Computed values

Formula  Symmetry  Case  Functional  Remark  Result  experiment
Al6 Hf2 Zn3 Zr1  C2/m, no. 12  -  WC  -  volume per atom 16.3 Å³ per atom  -
Cu1 Nb1 Pt2  Pmmm, no. 47  on the lattice of WPt2Cu  HSE06 hybrid DFT  without LO-TO splitting  highest optical phonon frequency at Γ 242 cm⁻¹  -
As1 B1 In1 N1  R3m, no. 160  -  MACE-MPA-0 (machine-learned potential)  -  elastic tensor component C11 111.2 GPa; elastic tensor component C12 87.17 GPa; elastic tensor component C13 -0.98 GPa; elastic tensor component C33 60.14 GPa; elastic tensor component C44 -9.96 GPa  -
Ga4 N3 P1  P3m1, no. 156  -  HSEsol  without LO-TO splitting  highest optical phonon frequency at Γ 695 cm⁻¹  -
Ca1 I1 O6 Rh1  P312, no. 149  -  r2SCAN meta-GGA  -  heat of formation -1.32 eV/atom  -
1T-NbSe₂  -  at 4 GPa  HSE06+D3(BJ)  without LO-TO splitting  highest optical phonon frequency at Γ 346 cm⁻¹  -
Sr2N2H  C2/c  -  DFT (PBEsol)  -  volume per atom 17.4 Å³ per atom  -
beta-cristobalite SiO₂  I-42d, no. 122  -  OFR2  -  volume per atom 14.5 Å³ per atom  SiO2 (P3221): volume = 12.56 Å³/atom (diffraction)
YLa2Al2  Cmmm  -  rVV10  -  D(E) averaged from about 0.2 eV below to about 0.2 eV above EF 1.472 states/eV per atom  -
TaW4Mo  P-3m1  -  HISS  -  volume per atom 15.9 Å³ per atom  -
Co6 Pb2 Sn1 Zn3  Immm, no. 71  -  MACE-MPA-0 (machine-learned potential)  -  bulk elastic modulus 131 GPa  -
Ir1 Pr1 Pt1  Imma, no. 74  -  r2SCAN meta-GGA  -  volume per atom 18.9 Å³ per atom  -
Cu1 In2 Pd1  P4/mmm, no. 123  -  vdW-DF-cx  -  heat of formation -0.17 eV/atom  -
Al2 Ru1  Pmmm, no. 47  -  r²SCAN+D3(BJ)-ATM+SOC  -  volume per atom 13.7 Å³ per atom  -
Co2 Cu1 Ti3  P4/mmm, no. 123  -  PET-OMat-S (machine-learned potential)  -  heat of formation -0.28 eV/atom  -
Mg2 O4 Si1  I-42d, no. 122  at 3 GPa  DFT (PBEsol)  -  static k value 8.7  Mg2 O4 Si1 (olivine, Pnma) at ambient pressure: static permittivity = 6
Ag4 Al3 In1 Sc4  Imm2, no. 44  -  r2SCAN meta-GGA  -  D(E) averaged from about 0.4 eV below to about 0.4 eV above EF 0.629 states/eV per atom; max. Γ phonon freq. (computed cell) 311.7 cm⁻¹; ΔH_mix relative to ScAgIn (P-6m2) and ScAgAl (P-6m2) 3.300 meV atom⁻¹  -
Al2 Ga1 Ge2 Ru1 Sc3  Amm2, no. 38  -  r2SCAN meta-GGA  -  heat of formation -0.84 eV/atom  -
Ca2ZnH3O3F3  Cm  -  HSE06+BSE  -  lowest direct exciton binding energy 1.226 eV; E_opt (first bright exciton) 4.909 eV; index of refraction at 589 nm (excitons included) 1.592  -
Al1 Ga3 N4  R3m, no. 160  -  HSEsol+SOC  without LO-TO splitting  highest optical phonon frequency at Γ 806 cm⁻¹  -
Co2 P2 S1 Se1  P2₁, no. 4  -  HLE16  doubtful  effective mass of electrons 3.45 m_e  -
Cu2 Hg1 Se4 Si1  I-42m, no. 121  -  DFT (PBEsol)  -  GH 25.07 GPa; E_Hill 67.14 GPa; elastic tensor component C11 92.25 GPa; elastic tensor component C12 60.03 GPa; elastic tensor component C13 59.17 GPa; elastic tensor component C33 84.82 GPa  -
Ba1 Mo1 O4  Cmcm, no. 63  -  DFT-LDA  -  GH 14.54 GPa; E_Hill 39.52 GPa; Hill-averaged Poisson ratio 0.359; longitudinal acoustic velocity (polycrystalline average) 3.780 km/s; vt (polycrystal) 1.774 km/s  -
Ti2CSb  P63/mmc  -  HSE06 hybrid DFT  -  min. optical phonon freq. at Γ (imag. as negative) 82.88 cm⁻¹  -